Simulation summary

Calculations on vanadium on the Ga site in α-gallium(III) nitride with the study of a defect in HSE06 (with r²SCAN's lattice and size correction) yield a HSE06 donor ionization energy of 1.45 eV and a distance of the deepest charge transition level from the closer band edge, calculated with HSE06 of 1.45 eV.
With r2SCAN, we obtain for ZrAu₄ (Pnma) an average volume per atom of 18 Å³ per atom.
When Ba3SrNb2O9 (P63/mmc) is measured, the volume is 16.33 Å³/atom (diffraction). Calculations on Ba₃SrNb₂O₉ (P3̄m1) with r2SCAN yield an average volume per atom of 16 Å³ per atom.
With r²SCAN+rVV10, we obtain for Cd2SeS (P3m1) a density of 5.23 g cm⁻³, an E_compound − E_competing phases of 8 meV atom⁻¹ and a cohesive energy of the solid of 2.85 eV atom⁻¹.
With B3LYP, we obtain for PbMg₂₆Se₂₇ (Fm3̄m) a density of 4.25 g cm⁻³ and an E_compound − E_competing phases of 136 meV atom⁻¹.
With r2SCAN, we obtain for Nd(OH)₂Br (P2₁/m) (remark: 4f moments left out) a magnetic moment per atom of 0.0 μB/atom.
Calculations on Ru2Pt (I4/mmm) with r²SCAN+rVV10 yield a magnetic moment per atom of 0.0 μB/atom.
Calculations on Li on the Zn site in MgZnSi₂As₄ (I4̄) with the study of a defect (r²SCAN, against HSE06's band edges) yield a defect formation energy at mid-gap under the most favorable growth conditions of 0.08 eV and a mid-gap defect formation energy minimised over sites and allowed chemical potentials of 0.08 eV.
With r2SCAN, we obtain for NiIr₂O₆ (P321) a largest site-resolved magnetic moment of 1.02 μ_B, a saturation magnetisation μ_0M_s of 0.22 T, a magnitude of the spin polarisation P at the Fermi energy of 19 % and a lowest energy among non-FM spin configurations, referenced to FM of -20 meV per magnetic atom.
As measured, MoSe2 (P63/mmc) has a band gap of 1.1 eV (2H, bulk, indirect) and a smallest direct gap of 1.69 eV (2H, single crystal, 77 K, A exciton series limit, E perpendicular to c, exciton absorption series). With QSGW with the vertex, we obtain for 2H-molybdenum diselenide a QP energy gap at the vertex-corrected QSGW level of 1.33 eV and an E_g^dir (QSGW + vertex) of 1.71 eV.
Calculations on Fe in dilute solid solution in YHf₃N₄ (P6₃/mmc) with r2SCAN yield an enthalpy of solution of Fe of 1.29 eV, an iron solution energy E_sol at saturation of 1.29 eV and a change in crystal volume on incorporating a single iron impurity of -1.7 Å3.
With DD-r²SCANH with spin-orbit coupling, we obtain for zircon-type cerium(IV) silicate an energy by which the lowest direct gap exceeds the band gap with the DD-r2SCANH functional of 0.06 eV.
With r²SCAN+rVV10, we obtain for a (001)-oriented simple cubic antimony surface a γ_surf of 0.5 J m⁻².
With r2SCAN, we obtain for Ca₃MoO₆ (R3̄) an electron polaron level below the CBM of 1.45 eV and an energy gain on self-trapping of an excess electron of 0.59 eV.
Calculations on Sn₃GeO₅ (P2₁) with HSE06 yield a calculated E_g (direct) of 2.64 eV and a calculated E_g (with SOC) of 2.30 eV.
With r²SCAN+rVV10, we obtain for Na₆HgBi₅ (Cmmm) a shear modulus of 15 GPa and a Young's modulus of elasticity of 38 GPa.
Calculations on AgZn₂GaS₄ (I4̄) (elements: metals) with r2SCAN yield a lowest formation energy of an A_B + B_A antisite defect pair of 0.18 eV.
Calculations on Co2MnGe (Fm-3m) with r2SCAN yield an average volume per atom of 11 Å³ per atom.
Calculations on MgTiGa2 (P4/mmm) with r2SCAN yield a formation enthalpy of -0.3 eV atom⁻¹.
In the lab, NbC (Fm-3m) shows a linear thermal expansion coefficient of 6.7 10⁻⁶/K (fcc). With r²SCAN, quasi-harmonic to first order, we obtain for rock-salt niobium(IV) carbide (Fm3̄m) a direction-averaged linear expansion coefficient α_L(300 K) computed with the r2SCAN functional of 6.7 10⁻⁶/K, a mean linear CTE (300–1000 K, r2SCAN) of 7.9 10⁻⁶/K, a r2SCAN Grüneisen parameter γ at 300 K of 2.21 and a constant-volume thermal pressure coefficient at 300 K from the r2SCAN functional of 6.16 MPa/K.
Calculations on OsPtSb₆ (C2/m) with r²SCAN+rVV10 yield a formation enthalpy of -0.3 eV atom⁻¹.
With r²SCAN+rVV10, we obtain for BaPd₂Zn₃ (Cmcm) a calculated band gap of 0.0 eV.
With r2SCAN, we obtain for the (11-20) surface of Nb2PtAl3 (P63/mmc) a work function Φ of 4.1 eV.
Calculations on TiMoN₂ (P6̄m2) with HSE06 (remark: the magnetic order is undecided) yield a magnetic moment per atom of 0.1 μB/atom.